| crystal | symmetry | expt. | theory | result |
|---|---|---|---|---|
| europium orthophosphate (EuPO₄) | P2₁/c, monoclinic | b = 6.864 Å (powder X-ray diffraction, on the paper's own axes) | r²SCAN+D3 | unit-cell parameter a 6.345 angstrom; b-axis lattice constant 6.883 angstrom; unit-cell parameter c 8.032 angstrom; unit-cell angle β 126.50 deg |
| Rb2CuVS4 | Fddd | volume 26.55 Å³/atom (293 K, diffraction) | DFT-r2SCAN | average volume per atom 27.1 Å3/atom |